First-principles data

DFT-r2SCAN run on Hf₂GeO₆ [No. 164] finished: theoretical energy gap = 2.8 eV
CHGNet 0.3.0 (machine-learned potential) run on ordered Ta₀.₈Nb₀.₂N [No. 38], -1% (001) biaxial strain finished: E_strained − E_unstrained = 2.448 meV atom⁻¹, average in-plane stress (tensile positive) = -4.242 GPa
DFT-PBE run on ordered AgIn₀.₅Ga₀.₅Se₂ [No. 82] (remark: doubtful: the gap is so narrow that the bands may be crossed or inverted) finished: theoretical min. direct gap = 0.065 eV; vs experiment: AgIn0.5Ga0.5Se2 (alloy, I-42d): band gap 1.4 eV (optical transmission edge)
DFT (LDA) run on FeCo [No. 166] finished: DOS near EF (about ±0.2 eV) = 1.522 states/eV per atom, mean Fermi speed = 2.653 10⁵ m/s, spin polarization ratio near the Fermi energy = -6.92 %, largest atomic spin magnetic moment = 2.079 μ_B; vs experiment: FeCo (Pm-3m): ordered moment 2.8 μB (for Fe, ordered alloy, approximate, neutron diffraction and magnetization)